Calculated properties

Task: estimate the SevenNet-0 (machine-learned potential) result for Ti6SnGeN2 [C2/m] (2:2 superlattice).
Answer: GH 51.34 GPa, VRH-averaged elastic modulus E 137.8 GPa, Poisson's ratio from the Hill-averaged bulk and shear moduli 0.342, vL (polycrystal) 6.063 km s⁻¹, transverse wave speed cT in a polycrystalline solid 2.971 km s⁻¹ and θD^el 407.7 K

Task: estimate the GGA-PBEsol result for Ca2Sn4Se3S3 [P2/m] (1:1 superlattice).
Answer: GH 31.78 GPa, VRH-averaged elastic modulus E 80.49 GPa, Poisson's ratio from the Hill-averaged bulk and shear moduli 0.266, vL (polycrystal) 4.513 km s⁻¹, transverse wave speed cT in a polycrystalline solid 2.547 km s⁻¹ and θD^el 288.1 K

Q: What does PET-OMat-S+D3(BJ) (machine-learned potential) give for Cs2AuCuSe2 [C2/m]?
A: The GH is 5.53 GPa, the VRH-averaged elastic modulus E is 14.84 GPa, the Poisson's ratio from the Hill-averaged bulk and shear moduli is 0.343, the vL (polycrystal) is 2.124 km s⁻¹, the transverse wave speed cT in a polycrystalline solid is 1.039 km s⁻¹ and the θD^el is 104.3 K.

Q: What does GGA-PBEsol give for zinc-blende HgSe [F-43m]?
A: The GH is 14.46 GPa, the VRH-averaged elastic modulus E is 39.67 GPa, the C11 is 61.53 GPa, the C12 is 46.45 GPa, the C44 is 22.33 GPa and the Poisson's ratio from the Hill-averaged bulk and shear moduli is 0.372.
Experimentally, it has a shear modulus of 14.8 GPa (isotropic average of measured elastic constants), a C11 of 62.2 GPa (zinc blende, 292 K, ultrasound), a C12 of 46.4 GPa (ultrasonic), a C44 of 22.7 GPa (zinc blende, 292 K, ultrasound) and a Poisson's ratio of 0.361 (isotropic average of measured elastic constants).

Q: What does PET-MAD-S 1.6+D3(BJ) (machine-learned potential) give for SiGeSe2S2 [P21] (2 + 2 superlattice)?
A: The GH is 10.43 GPa, the VRH-averaged elastic modulus E is 26.02 GPa and the Poisson's ratio from the Hill-averaged bulk and shear moduli is 0.248.

Q: What does GGA-PBEsol give for strontia [P6_3/mmc]?
A: The GH is 48.27 GPa, the VRH-averaged elastic modulus E is 122.9 GPa, the C11 is 154.3 GPa, the C12 is 68.62 GPa, the C13 is 33.34 GPa and the C33 is 235.3 GPa.
When SrO (cubic, Fm-3m) is measured, the shear modulus is 59 GPa (293 K, polycrystal average from single-crystal data) and the Young's modulus is 143 GPa (polycrystal, 293 K, isotropic average from single-crystal data).

Q: What does PET-OMat-S (machine-learned potential) give for Ti2Fe4AlGa [Pmma] (2:2 superlattice)?
A: The GH is 87.76 GPa, the VRH-averaged elastic modulus E is 220.4 GPa, the Poisson's ratio from the Hill-averaged bulk and shear moduli is 0.255, the vL (polycrystal) is 6.218 km s⁻¹, the transverse wave speed cT in a polycrystalline solid is 3.564 km s⁻¹ and the θD^el is 508.0 K.

Task: estimate the MACE-MPA-0 (machine-learned potential) result for Fe2GaGe [Fm-3m].
Answer: GH 58.68 GPa, VRH-averaged elastic modulus E 154.4 GPa, C11 192.1 GPa, C12 113.9 GPa, C44 77.02 GPa and maximum zone-centre vibrational frequency of the computational cell 213.2 cm-1

Q: What does PET-OMat-S (machine-learned potential) give for ZrTiTaVN2 [Pma2] (2:2 superlattice)?
A: The GH is 99.84 GPa, the VRH-averaged elastic modulus E is 257.4 GPa, the Poisson's ratio from the Hill-averaged bulk and shear moduli is 0.289, the vL (polycrystal) is 6.279 km s⁻¹, the transverse wave speed cT in a polycrystalline solid is 3.421 km s⁻¹ and the θD^el is 483.8 K.

Q: What does PET-MAD-S 1.6 (machine-learned potential) give for Sr2AgPdAu8 [P-6m2] (1:1 superlattice)?
A: The GH is 29.24 GPa, the VRH-averaged elastic modulus E is 79.57 GPa, the C11 is 122.8 GPa, the C12 is 70.71 GPa, the C13 is 79.09 GPa and the C33 is 165.9 GPa.

Q: What does MACE-MPA-0 (machine-learned potential) give for PdPtB [Pmn2_1] (1:1 superlattice) (remark: doubtful: it relaxed to a cell whose proportions differ from the given one's by over 8%)?
A: The GH is 39.17 GPa, the VRH-averaged elastic modulus E is 110.3 GPa, the maximum zone-centre vibrational frequency of the computational cell is 556.4 cm-1, the Poisson's ratio from the Hill-averaged bulk and shear moduli is 0.408, the vL (polycrystal) is 4.407 km s⁻¹ and the transverse wave speed cT in a polycrystalline solid is 1.734 km s⁻¹.

Task: estimate the PET-MAD-S 1.6 (machine-learned potential) result for NbAsP [P2/m] (1:1 superlattice).
Answer: GH 77.09 GPa, VRH-averaged elastic modulus E 189.6 GPa, Poisson's ratio from the Hill-averaged bulk and shear moduli 0.230, vL (polycrystal) 5.872 km s⁻¹, transverse wave speed cT in a polycrystalline solid 3.477 km s⁻¹ and θD^el 443.7 K

Q: What does GGA-PBEsol give for ordered Si0.5Sn0.25Ge0.25 [P-4m2] (1:1 superlattice)?
A: The GH is 45.49 GPa, the VRH-averaged elastic modulus E is 112.0 GPa, the Poisson's ratio from the Hill-averaged bulk and shear moduli is 0.231, the empirical Vickers hardness estimate is 6.869 GPa, the vL (polycrystal) is 5.514 km s⁻¹ and the transverse wave speed cT in a polycrystalline solid is 3.260 km s⁻¹.

Q: What does PET-OMat-S (machine-learned potential) give for BaCaCu2AsSb [Pmm2] (2:2 superlattice)?
A: The GH is 30.27 GPa, the VRH-averaged elastic modulus E is 75.77 GPa, the Poisson's ratio from the Hill-averaged bulk and shear moduli is 0.252, the vL (polycrystal) is 4.061 km s⁻¹, the transverse wave speed cT in a polycrystalline solid is 2.339 km s⁻¹ and the θD^el is 264.2 K.

Task: estimate the HSE result for ordered Sn0.5Ge0.5O2 [P-42_1m] (2:2 superlattice).
Answer: GH 120.8 GPa, VRH-averaged elastic modulus E 307.5 GPa, Poisson's ratio from the Hill-averaged bulk and shear moduli 0.273, vL (polycrystal) 7.625 km s⁻¹, transverse wave speed cT in a polycrystalline solid 4.260 km s⁻¹ and θD^el 642.3 K

Task: estimate the MACE-MPA-0 (machine-learned potential) result for Ti2FeRh [Fm-3m].
Answer: GH 63.63 GPa, VRH-averaged elastic modulus E 170.1 GPa, C11 259.6 GPa, C12 129.9 GPa, C44 62.85 GPa and maximum zone-centre vibrational frequency of the computational cell 254.6 cm-1

Task: estimate the GFN1-xTB (tight binding) result for InGaP2 [P3m1] (1 + 1 superlattice).
Answer: GH 32.90 GPa, VRH-averaged elastic modulus E 85.50 GPa, Poisson's ratio from the Hill-averaged bulk and shear moduli 0.299, empirical Vickers hardness estimate 4.968 GPa, vL (polycrystal) 5.204 km s⁻¹ and transverse wave speed cT in a polycrystalline solid 2.784 km s⁻¹

Q: What does PET-OMat-S (machine-learned potential) give for Ca2MoWO8 [I-4] (1:1 superlattice)?
A: The GH is 27.86 GPa, the VRH-averaged elastic modulus E is 74.18 GPa, the maximum zone-centre vibrational frequency of the computational cell is 857.3 cm-1, the Poisson's ratio from the Hill-averaged bulk and shear moduli is 0.331, the vL (polycrystal) is 4.702 km s⁻¹ and the transverse wave speed cT in a polycrystalline solid is 2.361 km s⁻¹.

Task: estimate the PET-OMat-S (machine-learned potential) result for SrNiCu2 [R3m].
Answer: GH 26.36 GPa, VRH-averaged elastic modulus E 68.95 GPa, C11 140.6 GPa, C12 57.38 GPa, C13 21.22 GPa and C33 85.98 GPa

Task: estimate the PET-OMat-S (machine-learned potential) result for Ir4Co3Ni3 [Pmmn] (2 + 2 superlattice).
Answer: GH 121.7 GPa, VRH-averaged elastic modulus E 306.5 GPa, Poisson's ratio from the Hill-averaged bulk and shear moduli 0.259, vL (polycrystal) 4.987 km s⁻¹, transverse wave speed cT in a polycrystalline solid 2.844 km s⁻¹ and θD^el 406.8 K

Task: estimate the PET-MAD-S 1.6 (machine-learned potential) result for K2Na2PoTe [P4/nmm] (2 + 2 superlattice).
Answer: GH 9.87 GPa, VRH-averaged elastic modulus E 24.85 GPa, C11 34.05 GPa, C12 5.14 GPa, C13 12.26 GPa and C33 26.98 GPa

Task: estimate the PET-OMAD-S (machine-learned potential) result for Zr3In [Pm-3n].
Answer: GH 31.45 GPa, VRH-averaged elastic modulus E 84.92 GPa, C11 172.0 GPa, C12 55.65 GPa, C44 20.29 GPa and Poisson's ratio from the Hill-averaged bulk and shear moduli 0.350

Task: estimate the PET-MAD-S 1.6 (machine-learned potential) result for Zr2CuP2 [P6_3/mmc].
Answer: GH 71.28 GPa, VRH-averaged elastic modulus E 183.0 GPa, C11 248.7 GPa, C12 120.7 GPa, C13 95.26 GPa and C33 177.9 GPa

Q: What does SevenNet-l3i5 (machine-learned potential) give for SrRhO [P4_2/mmc] (remark: doubtful: it relaxed to a cell whose proportions differ from the given one's by over 8%)?
A: The GH is 28.32 GPa, the VRH-averaged elastic modulus E is 75.56 GPa, the C11 is 186.4 GPa, the C12 is 77.30 GPa, the C13 is 36.93 GPa and the C33 is 82.25 GPa.

Q: What does PET-MAD-S 1.6 (machine-learned potential) give for Au2In2Bi [P-3m1]?
A: The GH is 10.89 GPa, the VRH-averaged elastic modulus E is 31.01 GPa, the C11 is 82.13 GPa, the C12 is 60.65 GPa, the C13 is 61.76 GPa and the C33 is 80.86 GPa.

Task: estimate the PET-OMat-S (machine-learned potential) result for V2Cu2AlIn [P4mm] (1:1 superlattice).
Answer: GH 60.35 GPa, VRH-averaged elastic modulus E 156.1 GPa, maximum zone-centre vibrational frequency of the computational cell 325.8 cm-1, Poisson's ratio from the Hill-averaged bulk and shear moduli 0.294, vL (polycrystal) 5.426 km s⁻¹ and transverse wave speed cT in a polycrystalline solid 2.933 km s⁻¹

Task: estimate the optPBE-vdW result for Bi2Se2ICl [P3m1] (1 + 1 superlattice).
Answer: GH 10.42 GPa, VRH-averaged elastic modulus E 26.54 GPa, maximum zone-centre vibrational frequency of the computational cell 187.4 cm-1 and Poisson's ratio from the Hill-averaged bulk and shear moduli 0.274

Q: What does MACE-MPA-0 (machine-learned potential) give for Hf4Co2NiPt [Pm] (1 + 1 superlattice)?
A: The GH is 46.41 GPa, the VRH-averaged elastic modulus E is 126.7 GPa, the maximum zone-centre vibrational frequency of the computational cell is 199.5 cm-1, the Poisson's ratio from the Hill-averaged bulk and shear moduli is 0.365, the vL (polycrystal) is 4.035 km s⁻¹ and the transverse wave speed cT in a polycrystalline solid is 1.862 km s⁻¹.

Task: estimate the MACE-MPA-0 (machine-learned potential) result for Sc4Co3Ga [P4/mmm].
Answer: GH 47.62 GPa, VRH-averaged elastic modulus E 123.5 GPa, C11 182.8 GPa, C12 52.39 GPa, C13 78.59 GPa and C33 130.2 GPa

Task: estimate the MACE-MPA-0 (machine-learned potential) result for V4InGaC2 [P-3m1] (2:2 superlattice).
Answer: GH 83.82 GPa, VRH-averaged elastic modulus E 215.5 GPa, Poisson's ratio from the Hill-averaged bulk and shear moduli 0.285, vL (polycrystal) 6.429 km s⁻¹, transverse wave speed cT in a polycrystalline solid 3.523 km s⁻¹ and θD^el 501.6 K

Task: estimate the SevenNet-l3i5 (machine-learned potential) result for Cu3FeSe2S2 [Cmm2] (1:1 superlattice).
Answer: GH 10.77 GPa, VRH-averaged elastic modulus E 28.72 GPa, maximum zone-centre vibrational frequency of the computational cell 355.7 cm-1, Poisson's ratio from the Hill-averaged bulk and shear moduli 0.333, vL (polycrystal) 3.027 km s⁻¹ and transverse wave speed cT in a polycrystalline solid 1.514 km s⁻¹

Q: What does SevenNet-0 (machine-learned potential) give for Cu2InGaO4 [R-3m] (1:1 superlattice)?
A: The GH is 31.22 GPa, the VRH-averaged elastic modulus E is 87.11 GPa, the C11 is 165.4 GPa, the C12 is 94.35 GPa, the C13 is 107.7 GPa and the C33 is 380.6 GPa.